Calculated properties

CrCS (space group Pmn2_1)
functional: DFT (LDA)
volume: 10.6 Å^3/atom

Ba2InSbO6 (space group P4/mmm)
functional: DFT-HSE06
remark: doubtful: the step to a band edge, which was taken from another method's bands, may not hold here
calculated energy gap: 1.11 eV

Sn2Ge2Se2TeS (space group Pm)
functional: HSE06@PBE
calculated minimum vertical band gap: 1.024 eV

In4P2NSb (space group R3m)
functional: DFT-r2SCAN
volume: 25.1 Å^3/atom

ordered Na0.8Li0.2F (space group R-3m)
functional: SevenNet-l3i5 (machine-learned potential)
VRH shear modulus G: 25.80 GPa
VRH Young's modulus: 65.43 GPa
elastic stiffness coefficient c11: 76.89 GPa
elastic stiffness coefficient c12: 34.53 GPa
elastic stiffness coefficient c13: 28.20 GPa
elastic stiffness coefficient c33: 87.11 GPa

Al2Ag2SeS3 (space group C2), +3% biaxial strain in the (001) plane, other dimensions held
functional: MACE-MPA-0 (machine-learned potential)
energy difference ΔE with respect to the unstrained lattice: 14.94 meV atom⁻¹
⟨σ∥⟩ (tension positive): 3.350 GPa

ordered In0.25Ga0.75N (space group P6_3mc), +2.25% shear strain between [1-100] and [0001]
functional: DFT-PBEsol
energy difference ΔE with respect to the unstrained lattice: 1.498 meV atom⁻¹
tangential stress: 1.740 GPa

KBiO2 (space group R-3m)
functional: MACE-MPA-0 (machine-learned potential)
volume: 18.2 Å^3/atom
experiment: KBiO2 (C2/c): volume 18.92 Å³/atom (diffraction)

Sn2AuSb2 (space group Aea2), -2% biaxial strain in the (001) plane
functional: DFT-r2SCAN
remark: doubtful: it relaxed to a cell whose proportions differ from the given one's by over 8%
calculated energy gap: 0.00 eV

WMoSe2Te2 (space group Cm), +1.2% uniaxial strain along [010]
functional: DFT (LDA)
calculated minimum vertical band gap: 1.007 eV

α-SnSe (space group Pnma), -2.4% biaxial strain in the (100) plane
functional: PW91
remark: doubtful: the k-points may have missed a band edge, or a crossing of bands
calculated energy gap: 0.21 eV
experiment: unstrained SnSe (orthorhombic Pnma layered): band gap 0.86 eV (300 K, earlier reports)

PbNiSn (space group I41/acd)
functional: DFT-PBE
E_f: -0.03 eV/atom

Al4NAs3 (space group R3m)
functional: DFT-PBE
mass density: 3.586 g/cc
mean nearest-neighbor separation: 2.261 Å
unit-cell edge length a: 3.838 Å
unit-cell edge length c: 37.76 Å
mean first-shell distance ⟨R⟩ for the Al site: 2.346 Å

LiInSe2 (space group Pna21)
functional: DFT-r2SCAN
harmonic average of the effective mass of holes over crystal directions: 0.667 m_0

MnHI (space group P6_3/mmc)
functional: DFT-PBE
remark: doubtful
density of states within about 0.2 eV of the Fermi energy: 0.217 states/eV per atom
spin polarisation in the vicinity of the Fermi level: -41.17 %

SnTiBa2O6 (space group P4/mmm), +1% biaxial strain in the (001) plane, other dimensions held
functional: DFT-PBE
remark: doubtful
harmonic average of the effective mass of holes over crystal directions: 1.169 m_0

Al2GaInO6 (space group Cm), +3% biaxial strain in the (100) plane
functional: SevenNet-l3i5 (machine-learned potential)
energy difference ΔE with respect to the unstrained lattice: 15.24 meV atom⁻¹
⟨σ∥⟩ (tension positive): 7.130 GPa

CdPbSeTe (space group R3m), at 8 GPa
functional: DFT-PBE
(V − V0)/V0: -11.79 %

hafnium tetrachloride (space group P2/c), +0.5% uniaxial strain along [001]
functional: DFT (LDA)
remark: doubtful: the differences between the cells may be largely numerical noise or rounding
harmonic average of the effective mass of holes over crystal directions: 1.587 m_0

sphalerite (zinc sulphide)
functional: DFT-PBE
calculated energy gap: 2.02 eV
experiment: band gap 3.68 eV (zincblende, 300 K)

GaRuZrMg (space group F-43m)
functional: SevenNet-l3i5 (machine-learned potential)
E_f: -0.33 eV/atom

TaScH2 (space group Pmmm)
functional: DFT-PBEsol
minimum optical phonon frequency ω_min at the Γ point (imaginary modes negative): 142.6 cm-1

Mo3VTe8 (space group P-6m2), -3% biaxial strain in the (0001) plane
functional: rev-vdW-DF2
volume: 24.3 Å^3/atom

antimony(III) telluride (space group R-3m), at 1.5 GPa
functional: PBE+D3(BJ)
(V − V0)/V0: -3.217 %